Calculated properties

formula & symmetry & observed & theory & result \\
\hline
AgSbS2 & C2 & volume 23.04 Å³/atom (diffraction) & rev-vdW-DF2 & V/N 21.7 Å³/atom \\
CeThSi$_{4}$ & P6/mmm, #191 & - & DFT-PBEsol & ρ(300 K) for 8 nm × 8 nm wire 24.8 μΩ·cm \\
Mg$_{2}$TiIr$_{5}$B$_{2}$ & P4/mbm, #127 & - & a learned potential, quasi-harmonic to first order, on a structure that the potential relaxed and DFT didn't & coefficient of linear thermal expansion parallel to c at room temperature (machine learning force field) 7.1 ppm/K \\
Cu$_{2}$Th$_{5}$As$_{2}$O$_{8}$ & I4/mmm, #139 & - & DFT (r2SCAN) & V/N 15.6 Å³/atom \\